First-principles data

- tetragonal magnesium germanium nitride [No. 122], -1.2% biaxial strain parallel to (110): PBEsol on HSE06 bands + spin-orbit coupling (remark: doubtful) hole mobility at 300 K averaged over x, y and z 61.40 cm2/V·s, average μ_h in the strain plane at 300 K 67.13 cm2/V·s
- wurtzite BeSe [P63mc], +3% biaxial strain in the (11-20) plane: PBEsol on HSE06 bands + spin-orbit coupling hole mobility at 300 K averaged over x, y and z 235.7 cm2/V·s, average μ_h in the strain plane at 300 K 127.1 cm2/V·s, μ_h (300 K, perpendicular to the strained plane) 453.0 cm2/V·s
- 2H-silicon carbide [No. 186], -3% [0001] uniaxial strain: PBEsol on HSE06 bands + spin-orbit coupling (remark: doubtful) hole mobility at 300 K averaged over x, y and z 466.1 cm2/V·s, average hole mobility perpendicular to the stress at 300 K 223.7 cm2/V·s; vs experiment: unstrained SiC (4H, P63mc): hole mobility = 115 cm²/(V s) (298 K)
- orthorhombic ordered Si0.5Sn0.5 [No. 44], under an applied pressure of 2 GPa: PBEsol on HSE06 bands + spin-orbit coupling hole mobility at 300 K averaged over x, y and z 2766 cm2/V·s
- trigonal TiSi3C4 [No. 156]: PBEsol on HSE06 bands + spin-orbit coupling hole mobility at 300 K averaged over x, y and z 79.65 cm2/V·s, basal-plane hole mobility at 300 K 110.5 cm2/V·s, c-axis μ_p at 300 K 17.88 cm2/V·s, longitudinal hole mobility μ_h (along the stress, T = 300 K) 110.5 cm2/V·s, average hole mobility perpendicular to the stress at 300 K 64.21 cm2/V·s
- chalcopyrite zinc silicon arsenide [No. 122]: PBEsol on HSE06 bands + spin-orbit coupling (remark: doubtful) hole mobility at 300 K averaged over x, y and z 667.6 cm2/V·s, basal-plane hole mobility at 300 K 547.1 cm2/V·s, c-axis μ_p at 300 K 908.8 cm2/V·s; vs experiment: hole mobility = 50 cm²/(V s) (chalcopyrite, 298 K), hole mobility = 50 cm²/(V s), hole mobility = 50 cm²/(V s) (chalcopyrite, 4e+14 carriers per cm³, 298 K, p-type, undoped)
- rhombohedral ordered AlP0.5Sb0.5 [No. 160]: PBEsol on HSE06 bands + spin-orbit coupling (remark: doubtful: the k-mesh, or the interpolation on it, may be too coarse) hole mobility at 300 K averaged over x, y and z 638.7 cm2/V·s, basal-plane hole mobility at 300 K 894.8 cm2/V·s, c-axis μ_p at 300 K 126.6 cm2/V·s
- rhombohedral AlBNAs [No. 160], -3% biaxial strain parallel to (11-20): PBEsol on HSE06 bands + spin-orbit coupling (remark: doubtful) hole mobility at 300 K averaged over x, y and z 305.2 cm2/V·s, average μ_h in the strain plane at 300 K 290.0 cm2/V·s, μ_h (300 K, perpendicular to the strained plane) 335.6 cm2/V·s
- zinc-blende indium(III) nitride, -1.6% biaxial strain parallel to (001): PBEsol on HSE06 bands + spin-orbit coupling (remark: doubtful) hole mobility at 300 K averaged over x, y and z 150.1 cm2/V·s, average μ_h in the strain plane at 300 K 161.4 cm2/V·s, μ_h (300 K, perpendicular to the strained plane) 127.3 cm2/V·s; vs experiment: unstrained InN (wurtzite, P63mc): hole mobility = 30 cm²/(V s) (300 K)
- rhombohedral ordered Sn0.25Si0.75 [No. 160], +1.6% biaxial strain parallel to (0001): PBEsol on HSE06 bands + spin-orbit coupling (remark: doubtful: the k-mesh, or the interpolation on it, may be too coarse) hole mobility at 300 K averaged over x, y and z 2234 cm2/V·s, average μ_h in the strain plane at 300 K 3002 cm2/V·s, μ_h (300 K, perpendicular to the strained plane) 697.3 cm2/V·s
- tetragonal ordered Sc0.5In0.5N [No. 141]: PBEsol on HSE06 bands + spin-orbit coupling (remark: doubtful) hole mobility at 300 K averaged over x, y and z 100.7 cm2/V·s, basal-plane hole mobility at 300 K 149.6 cm2/V·s, c-axis μ_p at 300 K 2.869 cm2/V·s, average μ_h in the strain plane at 300 K 149.6 cm2/V·s, μ_h (300 K, perpendicular to the strained plane) 2.869 cm2/V·s
- half-Heusler PtTiGe, +1% [111] uniaxial strain: PBEsol on HSE06 bands + spin-orbit coupling hole mobility at 300 K averaged over x, y and z 93.88 cm2/V·s, longitudinal hole mobility μ_h (along the stress, T = 300 K) 57.22 cm2/V·s, average hole mobility perpendicular to the stress at 300 K 112.2 cm2/V·s
- w-boron arsenide: PBEsol on HSE06 bands + spin-orbit coupling (remark: doubtful) hole mobility at 300 K averaged over x, y and z 6031 cm2/V·s, basal-plane hole mobility at 300 K 7335 cm2/V·s, c-axis μ_p at 300 K 3422 cm2/V·s, longitudinal hole mobility μ_h (along the stress, T = 300 K) 3422 cm2/V·s, average hole mobility perpendicular to the stress at 300 K 7335 cm2/V·s
- chalcopyrite Ga0.5Al0.5N: PBEsol on HSE06 bands + spin-orbit coupling (remark: doubtful) hole mobility at 300 K averaged over x, y and z 44.81 cm2/V·s, basal-plane hole mobility at 300 K 43.97 cm2/V·s, c-axis μ_p at 300 K 46.51 cm2/V·s, average μ_h in the strain plane at 300 K 45.24 cm2/V·s, μ_h (300 K, perpendicular to the strained plane) 43.97 cm2/V·s; vs experiment: Ga0.5Al0.5N (alloy, wurtzite, P63mc): hole mobility = 2.7 cm²/(V s) (film, 2.2e+17 carriers per cm³, p-type, Mg-doped, on AlN/sapphire template)
- alpha-tin(II) sulfide: PBEsol on HSE06 bands + spin-orbit coupling (remark: doubtful) hole mobility at 300 K averaged over x, y and z 35.72 cm2/V·s; vs experiment: hole mobility = 90 cm²/(V s) (295 K)
- cubic RhNbGe [No. 216], +1.5% [110] uniaxial strain: PBEsol on HSE06 bands + spin-orbit coupling hole mobility at 300 K averaged over x, y and z 300.7 cm2/V·s, longitudinal hole mobility μ_h (along the stress, T = 300 K) 382.4 cm2/V·s, average hole mobility perpendicular to the stress at 300 K 259.9 cm2/V·s
- orthorhombic HgBeS2 [No. 31]: PBEsol on HSE06 bands + spin-orbit coupling (remark: doubtful) hole mobility at 300 K averaged over x, y and z 18.32 cm2/V·s
- trigonal Ge5Si [No. 156]: PBEsol on HSE06 bands + spin-orbit coupling (remark: doubtful) hole mobility at 300 K averaged over x, y and z 1895 cm2/V·s, basal-plane hole mobility at 300 K 2028 cm2/V·s, c-axis μ_p at 300 K 1628 cm2/V·s, longitudinal hole mobility μ_h (along the stress, T = 300 K) 1628 cm2/V·s, average hole mobility perpendicular to the stress at 300 K 2028 cm2/V·s
- macedonite (PTO), +2.4% shear, axes [100] and [001]: PBEsol on HSE06 bands + spin-orbit coupling hole mobility at 300 K averaged over x, y and z 60.52 cm2/V·s
- 3R-molybdenum ditelluride [No. 160], under an applied pressure of 6 GPa: PBEsol on HSE06 bands + spin-orbit coupling hole mobility at 300 K averaged over x, y and z 28.11 cm2/V·s, basal-plane hole mobility at 300 K 38.72 cm2/V·s, c-axis μ_p at 300 K 6.909 cm2/V·s
- wurtzite beryllium sulphide, under an applied pressure of 4 GPa: PBEsol on HSE06 bands + spin-orbit coupling hole mobility at 300 K averaged over x, y and z 194.1 cm2/V·s, basal-plane hole mobility at 300 K 221.1 cm2/V·s, c-axis μ_p at 300 K 139.9 cm2/V·s
- TiSiC2 [P63mc], -3% biaxial strain in the (10-10) plane: PBEsol on HSE06 bands + spin-orbit coupling hole mobility at 300 K averaged over x, y and z 192.3 cm2/V·s, average μ_h in the strain plane at 300 K 203.0 cm2/V·s, μ_h (300 K, perpendicular to the strained plane) 170.9 cm2/V·s
- tetragonal Ge2Si [No. 141], +2% biaxial strain parallel to (110): PBEsol on HSE06 bands + spin-orbit coupling hole mobility at 300 K averaged over x, y and z 17680 cm2/V·s, average μ_h in the strain plane at 300 K 13350 cm2/V·s